When zinc-blende ZnS (F-43m) (-0.8% uniaxial strain along [001]) is calculated with DFT-PBE, the ρ$_{calc}$ is 4.018 g cm⁻³, the mean distance to the closest neighbouring atom is 2.356 Å, the minimum first-shell coordination distance d$_{min}$ of S is 2.356 Å, the longest S–neighbour distance in the first coordination sphere is 2.356 Å and the mean lateral strain ε$_{lat}$ is 0.288 %. Experimentally, unstrained ZnS (α, cubic, F-43m) has a density of 4.09 g/cm³ (293 K).
We ran DFT-r2SCAN on CdSnGe$_2$N$_4$ (Cm, monoclinic) and found that its ρ$_{calc}$ is 6.578 g cm⁻³, its mean distance to the closest neighbouring atom is 1.932 Å, its a-axis length is 8.872 Å, its lattice parameter b is 5.688 Å, its c lattice constant is 5.174 Å and its interaxial angle β in the conventional cell is 123.3 degrees.
When FeS (Fm-3m, cubic) is calculated with DFT-PBEsol (remark: not the ground state), the ρ$_{calc}$ is 5.502 g cm⁻³, the mean distance to the closest neighbouring atom is 2.367 Å, the a-axis length is 4.735 Å and the average nearest-neighbor distance at the 6-coordinate Fe site is 2.367 Å. Experiment gives FeS (phase not stated) a density of 4.7 g/cm³ (298 K).
When PbRe$_6$GeC$_2$ (P4/mmm, tetragonal) is calculated with DFT-PBEsol, the ρ$_{calc}$ is 17.00 g cm⁻³, the mean distance to the closest neighbouring atom is 2.217 Å, the a-axis length is 4.102 Å, the c lattice constant is 8.253 Å and the average nearest-neighbor distance at the 12-coordinate Pb site is 2.980 Å.
When NbZr3O8 (I4/mmm) is calculated with DFT-r2SCAN, the ρ$_{calc}$ is 6.331 g cm⁻³, the mean distance to the closest neighbouring atom is 2.179 Å, the a-axis length is 5.063 Å, the c lattice constant is 10.12 Å and the average nearest-neighbor distance at the 8-coordinate Nb site is 2.173 Å.
When NbZrC$_2$ (R-3m, rhombohedral) is calculated with DFT-PBEsol, the ρ$_{calc}$ is 7.354 g cm⁻³, the mean distance to the closest neighbouring atom is 2.256 Å, the a-axis length is 3.210 Å, the c lattice constant is 15.80 Å and the average nearest-neighbor distance at the 6-coordinate Zr site is 2.310 Å.
When ordered Cd$_{0.5}$Zn$_{0.5}$CuO$_2$ (Pmm2, orthorhombic) is calculated with DFT-PBEsol, the ρ$_{calc}$ is 7.423 g cm⁻³, the mean distance to the closest neighbouring atom is 2.095 Å, the a-axis length is 3.026 Å, the lattice parameter b is 4.431 Å, the c lattice constant is 6.156 Å and the average nearest-neighbor distance at the 6-coordinate Cu site is 2.142 Å.
We ran DFT (LDA) on HfMg$_4$Sr (P-6m2, hexagonal) and found that its ρ$_{calc}$ is 4.097 g cm⁻³, its mean distance to the closest neighbouring atom is 2.986 Å, its a-axis length is 5.924 Å, its c lattice constant is 9.693 Å and its mean first-shell distance at the Hf site is 2.833 Å.
We ran DFT-PBE on Ga2PAs (R3m) (R3m order with 38% unlike pairs) and found that its ρ$_{calc}$ is 4.567 g cm⁻³, its mean distance to the closest neighbouring atom is 2.414 Å, its a-axis length is 3.992 Å and its c lattice constant is 77.56 Å.
When MoTaS$_4$ (Pm, monoclinic) is calculated with PBE+D3(BJ), the ρ$_{calc}$ is 6.305 g cm⁻³, the mean distance to the closest neighbouring atom is 2.421 Å, the a-axis length is 5.612 Å, the lattice parameter b is 3.237 Å, the c lattice constant is 6.172 Å and the interaxial angle β in the conventional cell is 107.9 degrees.
We ran DFT-PBEsol on BaMnO3 (P63mc) (remark: not the ground state) and found that its ρ$_{calc}$ is 5.894 g cm⁻³, its mean distance to the closest neighbouring atom is 2.088 Å, its a-axis length is 5.673 Å, its c lattice constant is 4.858 Å and its minimum distance from Mn to any other atom is 1.898 Å. Experiment gives it a density of 6.06 g/cm³ (α, BaNiO3 type, pycnometry) and a = 5.672 Å (α, BaNiO3 type, X-ray diffraction).
When Al$_2$In$_3$YN$_6$ (Cm, monoclinic) is calculated with DFT-PBE, the ρ$_{calc}$ is 5.499 g cm⁻³, the mean distance to the closest neighbouring atom is 2.007 Å, the a-axis length is 11.45 Å, the lattice parameter b is 3.423 Å, the c lattice constant is 9.704 Å and the interaxial angle β in the conventional cell is 114.9 degrees.
We ran DFT-PBE on ordered Hf$_{0.5}$Ti$_{0.5}$C (Pmmn, orthorhombic) and found that its ρ$_{calc}$ is 9.059 g cm⁻³, its mean distance to the closest neighbouring atom is 2.217 Å, its a-axis length is 3.186 Å, its lattice parameter b is 4.526 Å, its c lattice constant is 6.364 Å and its average nearest-neighbor distance at the 9-coordinate C site is 2.545 Å.
We ran DFT-r2SCAN on TaHfC$_2$ (P2/m, monoclinic) (atomic ordering with P4/mmm symmetry) and found that its ρ$_{calc}$ is 13.59 g cm⁻³ and its mean distance to the closest neighbouring atom is 2.264 Å. When Ta0.5Hf0.5C (alloy, rock salt, Fm-3m) is measured, the density is 13.6 g/cm³ (X-ray diffraction).
When AlFeSc$_2$O$_6$ (C2/m, monoclinic) is calculated with DFT-PBEsol, the ρ$_{calc}$ is 4.404 g cm⁻³, the mean distance to the closest neighbouring atom is 1.875 Å, the a-axis length is 5.529 Å, the lattice parameter b is 5.041 Å, the c lattice constant is 7.271 Å and the interaxial angle β in the conventional cell is 91.00 degrees.
We ran DFT-PBEsol on W$_4$HfC$_5$ (P-6m2, hexagonal) and found that its ρ$_{calc}$ is 15.11 g cm⁻³, its mean distance to the closest neighbouring atom is 2.191 Å, its a-axis length is 2.942 Å, its c lattice constant is 14.28 Å and its average nearest-neighbor distance at the 6-coordinate Hf site is 2.319 Å.
We ran DFT-r2SCAN on ThCs$_2$F$_6$ (P-62m, hexagonal) and found that its ρ$_{calc}$ is 5.828 g cm⁻³, its mean distance to the closest neighbouring atom is 2.490 Å, its a-axis length is 7.209 Å, its c lattice constant is 3.873 Å and its average nearest-neighbor distance at the 9-coordinate Cs site is 3.074 Å.
We ran DFT-PBEsol on GaIn$_2$BN$_4$ (P3m1, trigonal) and found that its ρ$_{calc}$ is 6.328 g cm⁻³, its mean distance to the closest neighbouring atom is 1.877 Å, its a-axis length is 3.218 Å, its c lattice constant is 21.43 Å and its average nearest-neighbor distance at the 4-coordinate B site is 1.820 Å.
When Au$_2$YSi$_2$ (I4/mmm, tetragonal) is calculated with DFT-PBE, the ρ$_{calc}$ is 9.591 g cm⁻³, the mean distance to the closest neighbouring atom is 2.590 Å, the a-axis length is 4.268 Å, the c lattice constant is 10.24 Å and the average nearest-neighbor distance at the 16-coordinate Y site is 3.282 Å. Experimentally, it has a = 4.23, c = 10.18 Å (ThCr2Si2 type, X-ray powder diffraction).
We ran DFT-PBE on ordered Ga$_{0.6}$Al$_{0.4}$P (R3m, rhombohedral) and found that its ρ$_{calc}$ is 3.324 g cm⁻³, its mean distance to the closest neighbouring atom is 2.383 Å, its a-axis length is 3.895 Å, its c lattice constant is 47.68 Å and its average nearest-neighbor distance at the 4-coordinate P site is 2.385 Å.
We ran DFT-r2SCAN on alpha-WSi$_2$ and found that its ρ$_{calc}$ is 9.893 g cm⁻³, its mean distance to the closest neighbouring atom is 2.591 Å, its a-axis length is 3.213 Å, its c lattice constant is 7.805 Å and its minimum distance from W to any other atom is 2.612 Å. In the lab, it shows a density of 9.8 g/cm³ and a = 3.212, c = 7.835 Å (MoSi2 type).
We ran DFT-r2SCAN on LaLuSc2O6 (I-42m) and found that its ρ$_{calc}$ is 6.582 g cm⁻³, its mean distance to the closest neighbouring atom is 2.121 Å, its a-axis length is 5.609 Å, its c lattice constant is 8.016 Å and its average nearest-neighbor distance at the 6-coordinate Sc site is 2.062 Å.
When AlCr$_2$B$_2$ (Cmmm, orthorhombic) is calculated with DFT-PBE, the ρ$_{calc}$ is 5.354 g cm⁻³, the mean distance to the closest neighbouring atom is 2.024 Å, the a-axis length is 2.922 Å, the lattice parameter b is 11.05 Å, the c lattice constant is 2.932 Å and the average nearest-neighbor distance at the 6-coordinate Cr site is 2.171 Å. As measured, AlCr2B2 (Cmmm) has a = 2.939, b = 11.06, c = 2.971 Å (powder X-ray diffraction, on the paper's own axes).
When CuInTe2 (P4/mmm) is calculated with DFT-PBE, the ρ$_{calc}$ is 6.920 g cm⁻³, the mean distance to the closest neighbouring atom is 2.942 Å, the a-axis length is 4.205 Å, the c lattice constant is 5.883 Å and the minimum distance from Cu to any other atom is 2.942 Å. When CuInTe2 (chalcopyrite, I-42d) is measured, the density is 6.1 g/cm³.